Calculated properties

We ran optB88-vdW on Nb3Ta4Mo (space group P4/mmm) and found that its density of states within about 0.2 eV of the Fermi level is 1.290 states/eV per atom.
When SiC2O4 (space group C2/c) is calculated with rVV10 (remark: doubtful), the mean electron mass is 3.08 m_e.
We ran HSE06 on Ba2SSe (space group R-3m) (uniaxial strain ∥ [0001]: -1.6%) and found that its volume is 34 Å³/atom.
We ran optB88-vdW on Ba2Bi2O2Se3 (space group C2/m) (remark: doubtful) and found that its mean electron mass is 0.37 m_e.
When Na3MnH6 (space group R-3) (-3.6% biaxial strain parallel to (11-20)) is calculated with PBEsol+SOC, the largest spin moment on one atom is 2.087 μB and the largest orbital moment on one atom, in size is 0.074 μB.
When NbAl (space group Cm) is calculated with BEEF-vdW, the density of states within about 0.2 eV of the Fermi level is 0.616 states/eV per atom.
We ran LDA on double perovskite Sr2AlNbO6 (+0.5% biaxial strain parallel to (110)) and found that its volume is 12 Å³/atom.
When monoclinic wolframite ScNbO4 (in the InNbO4 lattice) is calculated with HSE06, the theoretical smallest direct gap is 5.022 eV. In experiments on unstrained ScNbO4 (monoclinic wolframite-type, P2/c), the band gap is 4.8 eV (powder, UV-vis diffuse reflectance).
When HgZn3S2Se2 (space group Pmm2) is calculated with PBEsol, the volume is 22 Å³/atom.
When alpha-FeSi2 (-2.4% biaxial strain parallel to (001)) is calculated with MS2, the density of states within about 0.2 eV of the Fermi level is 0.350 states/eV per atom, the mean Fermi velocity is 2.896 10⁵ m/s, the energy relative to the unstrained cell is 20.13 meV/atom and the mean in-plane stress, positive in tension is -11.41 GPa.
We ran MACE-MPA-0 (machine-learned potential) on Sc2WC2 (space group C2/c) (remark: without LO-TO splitting) and found that its top optical phonon is 652 cm-1.
We ran LDA on MgBeC4 (space group Cmmm) (remark: doubtful) and found that its hole mass (harmonic mean over directions) is 1.556 m_e.
When Cr3MnIn2 (space group P4mm) is calculated with MACE-MPA-0 (machine-learned potential) (remark: without LO-TO splitting), the top optical phonon is 225 cm-1.
We ran HSE06 on Pb4SSe3 (space group R3m) and found that its theoretical smallest direct gap is 1.962 eV.
We ran r2SCAN on SrNiSi (space group P4/nmm) and found that its density of states within about 0.2 eV of the Fermi level is 0.581 states/eV per atom.
When B1 CaTe is calculated with r2SCAN, the bulk modulus is 40 GPa. Experiment gives it a bulk modulus of 42 GPa (powder).
When WPtCu (space group P4/nmm) (+2% biaxial strain parallel to (110)) is calculated with HISS+SOC, the density of states within about 0.2 eV of the Fermi level is 0.295 states/eV per atom, the energy relative to the unstrained cell is 8.356 meV/atom and the mean in-plane stress, positive in tension is 4.532 GPa.
When Sr3CaO4 (space group Pm-3m) (uniaxial strain ∥ [001]: +1%) is calculated with WC, the theoretical band gap is 3.2 eV.
When La2AgCu (space group Fm-3m) is calculated with PBEsol, the volume is 25 Å³/atom.
We ran PBEsol on NaLuTe2 (space group R-3m) and found that its bulk modulus is 33 GPa.
We ran PBEsol on CaAgSiGe2 (space group I4mm) and found that its energy of formation is -0.3 eV/atom.
When Cd3Hg2STe4 (space group Imm2) is calculated with r2SCAN, the volume is 33 Å³/atom.
We ran HSE06 on GeSi3 (space group Pmmn) (-1.5% biaxial strain parallel to (001)) and found that its theoretical smallest direct gap is 1.351 eV.
When CdTe (space group P42/mnm) is calculated with r2SCAN (remark: without LO-TO splitting), the top optical phonon is 154 cm-1. Measurements on CdTe (F-43m) find a highest zone-centre phonon of 141 cm⁻¹ (Raman scattering).
When Ca2PdAu (space group Fm-3m) is calculated with r2SCAN (remark: without LO-TO splitting), the top optical phonon is 213 cm-1.
When MgCdHg3Te5 (space group R3m) is calculated with r2SCAN, the energy of formation is -0.4 eV/atom.
When MnRhPtGa (space group F-43m) (on the lattice of MnRhPtAl) is calculated with HSE06, the theoretical band gap is 0.0 eV.
We ran TM on TaPt2 (space group Immm) and found that its energy of formation is -0.7 eV/atom.
We ran PBEsol on GaAl2As3 (space group Imm2) and found that its volume is 23 Å³/atom.
We ran r2SCAN on Ca2RhNi2 (space group Immm) and found that its electron-phonon coupling constant λ is 0.140 and its electrons' mean free path at 300 K is 17.08 nm.
When Zn2PN3 (space group Cmc21) is calculated with PBEsol (remark: without LO-TO splitting), the top optical phonon is 972 cm-1.
We ran PBEsol on CdHg3STe3 (space group R3m) and found that its bulk modulus is 44 GPa.